Na<sub>2</sub>HgI<sub>4</sub> (P-42m) was studied in r2SCANh, where its calculated E<sub>g</sub> (direct) equals 2.918 eV. CaF2 (Fm-3m) (at 2 GPa) was studied in PBE, where its calculated E<sub>g</sub> (direct) equals 7.807 eV. Measurements on CaF2 (fluorite, Fm-3m) at ambient pressure find a smallest direct gap of 11.7 eV (single crystal, Γ15-Γ1 interband transition, above exciton peak, reflection spectra). sinoite (Si<sub>2</sub>N<sub>2</sub>O) (under 3 GPa pressure) was studied in GLLB-SC, where its calculated E<sub>g</sub> (direct) equals 8.282 eV. BeZnS<sub>2</sub> (P-4m2) (uniaxially strained by -1.2% along [100]) was studied in PBEsol, where its calculated E<sub>g</sub> (direct) equals 3.018 eV. InSb-I was studied in PBEsol0, where its calculated E<sub>g</sub> (direct) equals 0.730 eV. Experimentally, it has a band gap of 0.17 eV (ZnS type, 298 K). Within MS2, NaTlO<sub>2</sub> (R-3m) (under 1.5 GPa pressure) is found to have a calculated E<sub>g</sub> (direct) of 0.911 eV. Within revPBE, AlH<sub>3</sub> (R-3c) ((0001) biaxial strain, ε<sub>∥</sub> = +1.5%, ε<sub>⊥</sub> = 0) is found to have a calculated E<sub>g</sub> (direct) of 2.680 eV. In the lab, unstrained AlH3 (R-3c) shows an optical gap of 3.72 eV (powder, UV-vis diffuse reflectance absorption edge). AlBAs<sub>2</sub> (P-4m2) (uniaxially strained by +1% along [100]) was studied in HSE06@PBE, where its calculated E<sub>g</sub> (direct) equals 1.266 eV.